With PBEsol, we obtain for In2GaAlS6 (space group P-6m2) (at 1 GPa) a calculated direct gap Eg,dir of 0.420 eV.

With PBE0, we obtain for SiGe (space group R3m) a calculated bandgap of 1.68 eV. As measured, Si0.5Ge0.5 (alloy, amorphous) has an optical gap of 1.45 eV (film, hydrogenated a-Si,Ge:H, about 50 at.% Ge, glow discharge, Tauc plot).

With MEAM (force field), we obtain for cubic CoMn (space group No. 221) a Hill-averaged shear modulus GH of 32.47 GPa, a VRH-averaged elastic modulus E of 91.78 GPa, an elastic stiffness c11 of 181.3 GPa, an elastic stiffness c12 of 174.6 GPa, an elastic stiffness c44 of 92.63 GPa and a polycrystalline Poisson's ratio ν (Hill average) of 0.413.

Calculations on AuAg7InSn (space group Pm) with optB88-vdW (remark: doubtful: it includes the strain energy of another functional's geometry) yield a formation energy per atom of 0.07 eV/atom.

Calculations on orthorhombic Sc3RuC4 (space group No. 71) (-3% biaxial strain in the (001) plane) with r2SCAN yield an electronic DOS in a window of about ±0.2 eV centered on the Fermi energy of 0.295 states/eV per atom.

With PBE, we obtain for rhombohedral RbO3Cl (space group No. 160) (-0.8% uniaxial strain along [1-100]) a static k value of 5.5.

With PBE, we obtain for tetragonal ordered Hf0.5Zr0.5Si (space group No. 123) a calculated bandgap of 0.00 eV.

Calculations on NiAs-type CrSb (+1.2% biaxial strain in the (10-10) plane) with SCAN yield an electronic DOS in a window of about ±0.2 eV centered on the Fermi energy of 0.437 states/eV per atom, a mean Fermi speed of 4.869 10⁵ m/s, a DOS spin polarization near EF of 61.93 % and a maximum local spin moment of 3.197 Bohr magnetons. Measurements on unstrained CrSb (hexagonal, P63/mmc) find an ordered moment of 2.7 μB (for Cr, neutron diffraction).

With LDA, we obtain for hexagonal Ta3SnS6 (space group No. 193) a V/N of 20.0 A^3/atom.

Calculations on trigonal GaAl2P3 (space group No. 156) with LDA yield an incompressibility of 89 GPa.

Calculations on hexagonal Ti3V2Si3 (space group No. 193) with PBE yield a maximum local spin moment of 0.000 Bohr magnetons.

Calculations on hexagonal BN (+1.8% shear strain between [1-100] and [11-20]) with LDA yield a calculated direct gap Eg,dir of 3.416 eV. In the lab, BN (hexagonal (h-BN), P63/mmc) shows a smallest direct gap of 6.4 eV (film, 300 K, photocurrent spectroscopy).

Calculations on rhombohedral ScTiBiAlO6 (space group No. 146) (+1.6% biaxial strain in the (0001) plane) with CHGNet 0.3.0 (machine-learned potential) yield an energy difference ΔE with respect to the unstrained lattice of 3.745 meV atom⁻¹ and an average in-plane stress (tensile positive) of 3.209 GPa.

With r2SCANh, we obtain for tetragonal SnTi3O8 (space group No. 81) a calculated bandgap of 5.02 eV.

Calculations on monoclinic ordered Mg1.5Zn1.5Al2N4 (space group No. 5) with r2SCAN yield a V/N of 11.2 A^3/atom.

With MACE-MPA-0 (machine-learned potential), we obtain for gamma-MoC (-1% uniaxial strain along [0001]) a V/N of 10.2 A^3/atom.

With PBE, we obtain for trigonal Sr3Hf2TaO9 (space group No. 164) an electronic DOS in a window of about ±0.4 eV centered on the Fermi energy of 0.177 states/eV per atom.

With vdW-DF-C09, we obtain for tetragonal BiNbO4 (space group No. 115) (remark: doubtful: it includes the strain energy of another functional's geometry) a formation energy per atom of -2.11 eV/atom.

With HSE06, we obtain for a sheet of WO2 a calculated direct gap Eg,dir of 2.648 eV.

With PBE, we obtain for Nb3Cr3Ga2 (space group Pmm2) an electronic DOS in a window of about ±0.2 eV centered on the Fermi energy of 0.893 states/eV per atom and a DOS spin polarization near EF of -8.49 %.

Calculations on PbBeS2 (space group R-3m) with AM05 yield an electronic DOS in a window of about ±0.2 eV centered on the Fermi energy of 0.086 states/eV per atom.

Calculations on trigonal PbGeCO (space group No. 156) with rev-vdW-DF2 yield a calculated bandgap of 0.00 eV.

Calculations on orthorhombic TaCoAl (space group No. 65) (at 4.5 GPa) with r2SCAN yield an electronic DOS in a window of about ±0.2 eV centered on the Fermi energy of 0.706 states/eV per atom.

Calculations on hexagonal ordered Ta0.5Nb0.5C (space group No. 187) (+0.8% biaxial strain in the (0001) plane) with SevenNet-l3i5 (machine-learned potential) yield an energy difference ΔE with respect to the unstrained lattice of 2.546 meV atom⁻¹ and an average in-plane stress (tensile positive) of 3.748 GPa.